| compound | symmetry | system | functional | remark | static dielectric constant | observed |
|---|---|---|---|---|---|---|
| orthorhombic perovskite lanthanum indate | - | uniaxial strain ε = -1.5% along [100] | r²SCAN | - | 25 | unstrained LaInO3 (orthorhombic perovskite, Pnma): static permittivity 23.7 (single crystal) |
| MgZn4O5 | I-4m2 | - | GGA-PBEsol | doubtful | 9 | - |
| chalcopyrite CuBS2 | - | - | r²SCAN+D3(BJ) | - | 9 | - |
| Sr2SeTe | R-3m | - | GGA-PBEsol | - | 12 | - |